- PdPb2Bi2 (space group P4/nmm, no. 129): anisotropic Eliashberg theory in PBEsol critical temperature within the anisotropic Migdal–Eliashberg formalism 3.7 K
- LuWB4 (space group Pbam, no. 55): r2SCAN calculated density 10.85 g/cm^3, energy above the convex hull of competing phases -43 meV per atom, energy of cohesion 6.81 eV/atom
- Sc4Ir7As6 (space group Im-3m): r2SCAN, with independent particles optical constant k of the film at 365 nm 2.87, refractive index n of the film at 365 nm 3.64
- LaAl4Sb5 (space group P3m1, no. 156): r2SCAN with the gap of HSE06, with independent particles optical constant k of the film at 365 nm 1.99, refractive index n of the film at 365 nm 3.77
- ordered WSe0.5S1.5 (space group P-6m2, no. 187): HSE06 calculated E_g (direct) 1.42 eV
- LiGa2AsTe2 (space group Cmc21): r2SCAN+rVV10 magnetic moment per atom 0.00 μB/atom
- fergusonite LaNbO4 (space group C2/c): HSE06 calculated E_g (direct) 5.42 eV; vs measured: optical gap = 4.35 eV (from a fit that allows for excitons, at an unstated temperature, by diffuse reflectance, on a powder)
- LiScIrSb (space group F-43m, no. 216): r2SCAN G 69 GPa, modulus of elasticity 177 GPa
- Cd4SbP3 (space group Pc): HSE06 calculated E_g (direct) 1.10 eV
- PbHgTi2O6 (space group P42/nmc, no. 137): r2SCAN+rVV10 incompressibility 204 GPa
- CaSnTe2 (space group P4/mmm): HSE06 calculated E_g (direct) 0.50 eV, calculated E_gap with SO coupling 0.25 eV
- HgZnSiO4 (space group I-4): HSE06 calculated E_g (direct) 3.42 eV